Simulation summary

Formula & Space group & System & Method & Remark & Volume [Å^3/atom] & lab value \\
\hline
Hf3SnO8 & Cmmm & - & MACE-MPA-0 (machine-learned potential) & - & 11.0 & - \\
CaCu5-type YCo5 & - & - & SevenNet-0 (machine-learned potential) & - & 13.8 & volume 13.88 Å³/atom (diffraction) \\
ZnAuGe2 & Pmn21 & - & PBE & - & 18.9 & - \\
monoclinic selenium & P21/c & -1% biaxial strain in the (001) plane & MACE-MPA-0+D3(BJ) (machine-learned potential) & - & 31.0 & unstrained Se (P21/c): volume 30.13 Å³/atom (diffraction) \\
A15 V3Ir & - & - & LAK & - & 13.8 & volume 13.70 Å³/atom (diffraction) \\
AsGa2AlN4 & P-4m2 & at 9 GPa & PBEsol & - & 11.5 & - \\
titanium dioxide(B) & - & -1.5% biaxial strain in the (001) plane & GFN1-xTB (tight binding) & - & 10.4 & unstrained TiO2 (P42/mnm): volume 10.41 Å³/atom (diffraction) \\
NbTi3O8 & C222 & +1% biaxial strain in the (001) plane & PBE & - & 12.2 & - \\
Bi4NO4Br & C2/m & -1.5% uniaxial strain along [010] & PET-OMat-S+D3(BJ) (machine-learned potential) & - & 18.0 & - \\
MgSn3O4 & Cm & - & r2SCAN & - & 17.3 & - \\
TaSn & P63/mmc & - & rev-vdW-DF2 & - & 27.8 & - \\
FeCoNi & Imm2 & - & EAM (force field) & - & 11.2 & - \\
HfNb3N4 & R-3m & at 4 GPa & PBEsol & - & 10.6 & - \\
Cd6Se5Te & R3 & -1% uniaxial strain along [0001] & LDA & - & 28.1 & - \\
Ge4Si3C & Cm & -1.2% biaxial strain in the (001) plane & GFN1-xTB (tight binding) & - & 20.2 & - \\
HfSiC2 & P3m1 & - & PET-OMat-S (machine-learned potential) & - & 13.3 & - \\
SnGeSe4 & P-3m1 & +2.4% uniaxial strain along [0001] & r2SCAN+D3(BJ) & - & 25.1 & - \\
PbSiGe6 & Amm2 & - & PBEsol+D3 & - & 24.3 & - \\
Ba2CaNb3O9 & Cmmm & - & PET-OMAD-S (machine-learned potential) & - & 13.3 & - \\
TiS2 & I-42d & at 0.5 GPa & GFN1-xTB (tight binding) & doubtful: it relaxed to a cell whose proportions differ from the given one's by over 8% & 21.4 & TiS2 (C2/m) at ambient pressure: volume 39.12 Å³/atom (diffraction) \\
AlCu & R-3m & - & PBE & - & 13.8 & AlCu (C2/m): volume 14.03 Å³/atom (diffraction) \\
Cu2ZnSnO4 & P4mm & - & rev-vdW-DF2 & - & 14.5 & - \\
KSc2AgS4 & P2/m & - & PBEsol & - & 20.5 & - \\
Pd3Bi2AlCl2 & I-4m2 & - & PBE+D3(BJ) & - & 21.8 & - \\